Simulation summary

Q: What does optB88-vdW give for HgBe2P2 (P-3m1)?
A: The formation energy is -0.04 eV/atom.

Task: estimate the PBEsol result for rutile-type ruthenium oxide (ε_[110] = +1%, uniaxial).
Answer: atomic volume 10.3 Å³ per atom
When unstrained RuO2 (P42/mnm) is measured, the volume is 10.46 Å³/atom (diffraction).

Task: estimate the PBEsol result for Ti2CN (P4/nmm) (2 + 2 superlattice).
Answer: mean density of states in a window of roughly ±0.4 eV centred on EF 0.276 states/eV per atom

Q: What does WC give for HfMoN2 (P-6m2)?
A: The mean density of states in a window of roughly ±0.2 eV centred on EF is 0.610 states/eV per atom and the Fermi velocity averaged over the Fermi surface is 2.916 10⁵ m/s.

Q: What does PBEsol give for Rb4BrF3 (Pm-3m)?
A: The bulk modulus B is 20 GPa.

Task: estimate the LDA result for ScAg2Ga (Fm-3m).
Answer: lowest zone-centre optic mode frequency (negative when imaginary) 104.7 cm⁻¹

Q: What does PBEsol on HSE06 bands with spin–orbit coupling give for InAlN2 (P3m1) (+1.6% isotropic strain within the (0001) plane)?
A: The 300 K electron mobility averaged over x, y and z is 922.8 cm² V⁻¹ s⁻¹, the 300 K electron mobility averaged within the strain plane is 927.1 cm² V⁻¹ s⁻¹, the electron mobility perpendicular to the strained plane at 300 K is 914.1 cm² V⁻¹ s⁻¹, the Tr(μh)/3 at T = 300 K is 34.59 cm² V⁻¹ s⁻¹, the μh (strain-plane average, 300 K) is 43.60 cm² V⁻¹ s⁻¹ and the hole mobility μh normal to the plane of strain at 300 K is 16.56 cm² V⁻¹ s⁻¹.

Task: estimate the r2SCAN result for hexagonal close-packed osmium (at 3 gigapascals).
Answer: ρ(300 K) 7.1 μΩ cm
When Os (hexagonal, P63/mmc) at ambient pressure is measured, the resistivity is 9.5 μΩ cm (298 K).

Task: estimate the LDA result for boron nitride (Fmm2) (+0.5% isotropic strain within the (010) plane).
Answer: E_strain 1.526 meV/atom and half-trace of the in-plane stress tensor (compression negative) 5.495 GPa

Q: What does PBE+SOC give for lithium iodide (Fm-3m) (ε_[001] = -2%, uniaxial)?
A: The atomic volume is 27.1 Å³ per atom.
In the lab, unstrained LiI (Fm-3m) shows a volume of 27.00 Å³/atom (diffraction).

Q: What does PBE+D3(BJ) give for zinc-blende CdTe (F-43m) (+1.5% biaxial strain in the (001) plane)?
A: The harmonic mean of the directional hole effective masses is 0.148 m_e.
As measured, unstrained CdTe (F-43m) has a hole mass of 0.72 mₑ (of the heavy hole).

Task: estimate the r2SCAN result for fluorite-type lanthanum dihydride (-0.5% isotropic strain within the (001) plane).
Answer: ρ(300 K) 21.4 μΩ cm
In experiments on unstrained LaH2 (Fm-3m), the resistivity is 30 μΩ cm (295 K).

Task: estimate the PBEsol result for zinc-blende ZnSe (F-43m) (+2% uniaxial strain along [001]).
Answer: density 5.323 g/cm³, average nearest-neighbour interatomic distance 2.446 Å, min. Zn–1NN distance 2.446 Å, distance from zinc to the furthest atom in its first coordination sphere 2.446 Å and average lateral strain -0.732 %
When unstrained ZnSe (F-43m) is measured, the density is 5.26 g/cm³ (300 K).

Q: What does r2SCAN+SOC give for NbTaRuC (P-6m2)?
A: The mean density of states in a window of roughly ±0.2 eV centred on EF is 0.570 states/eV per atom.

Q: What does MACE-MPA-0 (machine-learned potential) give for NbCoCuAl (P4mm)?
A: The GH is 75.11 GPa, the Young's modulus (Voigt–Reuss–Hill average) is 195.2 GPa, the single-crystal elastic constant C11 is 218.1 GPa, the single-crystal elastic constant C12 is 115.2 GPa, the single-crystal elastic constant C13 is 131.7 GPa and the single-crystal elastic constant C33 is 286.0 GPa.

Q: What does LDA give for AgScO2 (P63/mmc)?
A: The conduction-band effective mass is 0.59 m_e.